{"formula": "In2Al2N3As", "sg": "Cmm2", "xc": "MACE-MPA-0 (machine-learned potential)", "volume [A^3/atom]": 15.6}
{"formula": "SrCaLaTaO₆", "sg": "Cm", "xc": "GGA-PBEsol", "volume [A^3/atom]": 14.5}
{"formula": "A15 V3Au", "sg": "Pm-3n", "case": "-2.4% biaxial strain in the (001) plane", "xc": "HSE06 hybrid DFT", "volume [A^3/atom]": 13.5, "observed": "unstrained V3Au (Pm-3m): volume 15.57 Å³/atom (diffraction)"}
{"formula": "HfTiSi2O8", "sg": "I-4m2", "xc": "DFT-LDA", "volume [A^3/atom]": 10.1}
{"formula": "ordered CeMnSi₀.₂₅Ge₀.₇₅", "sg": "I4mm", "case": "at 5 GPa", "xc": "r2SCAN meta-GGA", "volume [A^3/atom]": 18.1}
{"formula": "Mg₃RhGa₂", "sg": "Immm", "xc": "r2SCAN meta-GGA", "volume [A^3/atom]": 17.9}
{"formula": "MgNbAl4", "sg": "F-43m", "xc": "HSE06 hybrid DFT", "volume [A^3/atom]": 16.7}
{"formula": "In₂BNP₂", "sg": "Cm", "xc": "optPBE-vdW", "volume [A^3/atom]": 17.7}
{"formula": "RbTaF6", "sg": "Fm-3m", "case": "+1% uniaxial strain along [001]", "xc": "r2SCAN meta-GGA", "volume [A^3/atom]": 26.5}
{"formula": "InGaSSe", "sg": "R3m", "case": "-1% biaxial strain in the (0001) plane", "xc": "r²SCAN+D3(BJ)", "volume [A^3/atom]": 24.8}
{"formula": "ZnPt₂Si₂", "sg": "C2/m", "xc": "GGA-PBEsol", "volume [A^3/atom]": 15.9}
{"formula": "BaO", "sg": "P6₃/mmc", "xc": "PET-OMAD-S (machine-learned potential)", "volume [A^3/atom]": 24.4}